Ni3Sb2 [Ibam], biaxial ε_∥ = -1%, (001) plane
functional: HISS
calculated electronic band gap: 0.00 eV

Ta3Ni [Pm-3n], on the lattice of Ta3Ru
functional: r2SCAN meta-GGA
mean distance to the closest neighbouring atom: 2.646 Å
avg. NN distance at the Ni site (12 neighbors): 2.874 Å

Mo2Ga2C [P63/mmc]
functional: r2SCAN meta-GGA
lattice constant a: 3.052 Å
cell length c: 17.97 Å
D_calc: 7.867 g cm⁻³
mean distance to the closest neighbouring atom: 2.251 Å
shortest C nearest-neighbour distance: 2.115 Å
maximum first-shell bond length around carbon: 2.115 Å
measured: a = 3.031, c = 18.11 Å

rock salt CdO
functional: r2SCAN meta-GGA
bulk modulus B: 150 GPa
measured: bulk modulus = 150 GPa (powder, high-pressure X-ray diffraction)

AuSrAs [P-6m2], (0001) biaxial strain, ε_∥ = +2.4%, ε_⊥ = 0
functional: r2SCAN meta-GGA
mean distance to the closest neighbouring atom: 2.895 Å
shortest Au nearest-neighbour distance: 2.632 Å
maximum first-shell bond length around gold: 2.632 Å

PdSiSe3 [C2/m], under uniaxial strain of +2% in the [100] direction, other dimensions fixed
functional: rev-vdW-DF2
directionally averaged hole effective mass (harmonic mean): 1.348 mₑ
energy difference ΔE with respect to the unstrained lattice: 0.757 meV atom⁻¹
longitudinal stress in uniaxial tension (+) or compression (−): 0.543 GPa

GaAuSe2 [Ibam]
functional: rev-vdW-DF2
directionally averaged hole effective mass (harmonic mean): 0.167 mₑ

SrIn [R-3m], started as R-3m
functional: r2SCAN meta-GGA
formation energy: -0.44 eV per atom

kyanite (Al2SiO5), uniaxial [010] strain of +1.5%
functional: rigid-ion Morse (force field)
atomic volume: 9.2 Å^3/atom
measured: unstrained Al2SiO5 (P-1): volume = 9.17 Å³/atom (298 K, diffraction)

CaAsP2 [P-1]
functional: r2SCAN meta-GGA
formation energy: -0.68 eV per atom

C2H8FN4O4P [Cc]
functional: HSE06+BSE
lowest direct exciton binding energy: 2.941 eV
E_X (lowest bright state): 4.969 eV
n at 589 nm including e–h interaction: 1.671

HgAuSc [P4/mmm]
functional: PET-OMAD-S (machine-learned potential)
G_VRH: 32.35 GPa
VRH-averaged elastic modulus E: 87.79 GPa
single-crystal elastic constant C11: 120.2 GPa
single-crystal elastic constant C12: 101.1 GPa
single-crystal elastic constant C13: 79.44 GPa
single-crystal elastic constant C33: 161.9 GPa

Ga2Cd2O5 [R3m], +5.4% shear, axes [0001] and [11-20]
functional: GGA-PBEsol
energy difference ΔE with respect to the unstrained lattice: 2.500 meV atom⁻¹
shear stress component: 1.180 GPa

BiY4Te3 [P2/c]
functional: r2SCAN meta-GGA
electronic DOS in a window of about ±0.4 eV centered on the Fermi energy: 0.504 states/eV per atom
ΔE vs. I4/mmm order: 1.721 meV atom⁻¹

AlCoIrMn [P4/nmm], uniaxial [001] strain of +1.6%
functional: r2SCAN meta-GGA
net magnetization: 1.18 μB/atom

PbCd3S3Se [P4/mmm]
functional: PET-OMat-S (machine-learned potential)
single-crystal elastic constant C44: 24.16 GPa
Poisson's ratio (Hill): 0.286
aggregate compressional wave velocity V_P: 3.910 km/s
shear sound speed (polycrystalline): 2.140 km/s
θ_D from the mean sound velocity: 249.1 K

InRu2Y3 [P4/mmm], uniaxial [100] strain of +1%
functional: PBEsol+DMFT
highest long-lived on-site d-electron moment in the paramagnetic (PM) phase: 0.068 μB
largest equal-time local magnetic moment of any d shell: 1.458 μB
quasiparticle mass enhancement 1/Z: 1.080

In3GaTeS3 [Pm], +0.5% biaxial strain in the (001) plane
functional: r2SCAN meta-GGA
energy difference ΔE with respect to the unstrained lattice: 0.132 meV atom⁻¹
average in-plane normal stress (+ tensile, − compressive): 0.232 GPa

Sr2In6Sn [P-3m1]
functional: r2SCAN meta-GGA
lattice constant a: 6.746 Å
cell length c: 6.556 Å
D_calc: 6.317 g cm⁻³
mean distance to the closest neighbouring atom: 3.152 Å

HgK2SiSe4 [I-42m]
functional: r2SCAN meta-GGA
bulk modulus B: 25 GPa

MgCoC4N4Se4 [I-4]
functional: MACE-MPA-0 (machine-learned potential)
remark: without LO-TO splitting
top zone-centre optical mode: 2136 cm⁻¹

AlAg3La2 [Fmmm]
functional: WC
calculated electronic band gap: 0.00 eV

BeO [P42/mnm], +1% biaxial strain in the (100) plane
functional: r2SCAN meta-GGA
electron effective mass m*: 0.57 mₑ

MnMgO2 [P2_1/m]
functional: GGA-PBEsol
net magnetization: 0.00 μB/atom